DFT results

tetragonal AgGaGeSe4 (I-4, no. 82) by DD-r2SCANH with spin-orbit coupling → calculated bandgap 2.45 eV; vs experiment: Ag0.5Ga0.5Ge0.5Se2 (alloy, I-42d): band gap 2.01 eV (UV-Vis diffuse reflectance)
Li2ZnGeTe4 (I-4) by evGW0 → calculated bandgap 2.13 eV
KHTeO3 (P1) by r2SCAN+rVV10 → calculated bandgap 3.42 eV
monoclinic CaSbO2I (P2_1/m, no. 11) by r2SCAN+rVV10 → calculated bandgap 2.94 eV
triclinic RbHTeO3 (P1, no. 1) by GW (G₀W₀@r2SCAN) → calculated bandgap 6.26 eV
orthorhombic HoMnO3 (holmium manganite) (Pnma, no. 62) by HSE (remark: 4f levels left out) → calculated bandgap 2.69 eV; vs experiment: HoMnO3 (P63cm): optical gap 1.35 eV (powder, absorption edge)
rhombohedral RbBe2(BO3)F2 (rubidium beryllium fluoroborate) (R32, no. 155) by r2SCAN+rVV10 → calculated bandgap 6.82 eV; vs experiment: optical gap 8.18 eV (UV absorption edge)
monoclinic Li4AgCl5 (C2/m, no. 12) by DD-RSH-CAM with spin-orbit coupling → calculated bandgap 7.22 eV
orthorhombic LiBeB2N3 (Cmcm, no. 63) by HSE → calculated bandgap 4.71 eV
monoclinic RbNbO2Cl2 (P2_1/m, no. 11) by r2SCAN+rVV10 → calculated bandgap 2.77 eV
monoclinic Tl2ZrCl6 (thallium zirconium chloride) (P2_1/c, no. 14) by HSE → calculated bandgap 4.34 eV
rhombohedral Ag2IrNbS4 (R3m, no. 160) by r2SCAN+rVV10 → calculated bandgap 0.36 eV
trigonal Ge2As2Te5 (P-3m1, no. 164) by HSE → calculated bandgap 0.49 eV
orthorhombic Cd2SbBF4 (P2_12_12_1, no. 19) by HSE → calculated bandgap 2.60 eV
BaIrSb (I41md) by r²SCAN → calculated bandgap 0.00 eV
cubic Sr3PbO4 (Pm-3m, no. 221) by HSE → calculated bandgap 2.15 eV
orthorhombic Rb2PtS (Cmcm, no. 63) by HSE → calculated bandgap 1.81 eV
orthorhombic Nb2Pd3Se8 (Pbam, no. 55) by HSE → calculated bandgap 1.01 eV
monoclinic Ba8CdGe3 (Pm, no. 6) by r²SCAN → calculated bandgap 0.00 eV
LiLa3Bi5 (P63/mcm) by GGA-PBEsol → calculated bandgap 0.00 eV
rhombohedral LiSnP (R3m, no. 160) by HSE → calculated bandgap 1.12 eV
cubic Li2CaPbF6 (Fm-3m, no. 225) by HSE → calculated bandgap 6.53 eV
triclinic Sr2(TeO3)Br2 (P1, no. 1) by DD-r2SCANH with spin-orbit coupling → calculated bandgap 6.41 eV
monoclinic Sr(SCN)2 (strontium thiocyanate) (C2/m, no. 12) by DD-r2SCANH with spin-orbit coupling → calculated bandgap 5.81 eV
hexagonal KSrP (P-62m, no. 189) by r2SCAN+rVV10 → calculated bandgap 1.02 eV
tetragonal Li2Mg2In3P5 (I-4m2, no. 119) by an optimally tuned hybrid with spin-orbit coupling → calculated bandgap 2.05 eV
Au2BrCl (P42cm) by HSE → calculated bandgap 2.69 eV
K3AuGe4 (Pmmn) by HSE → calculated bandgap 1.21 eV
monoclinic KAuS2 (C2/m, no. 12) by HSE → calculated bandgap 1.51 eV
anti-Ruddlesden-Popper Sr4P2O (I4/mmm) by DD-RSH-CAM with spin-orbit coupling → calculated bandgap 2.19 eV
tetragonal Ag2Cu3AuI6 (P-4m2, no. 115) by optB86b-vdW → calculated bandgap 0.93 eV
tetragonal ZnGa2GeN4 (I-42m, no. 121) by r²SCAN → calculated bandgap 2.09 eV; vs experiment: ZnGa2GeN4 (alloy, P63mc): band gap 3.02 eV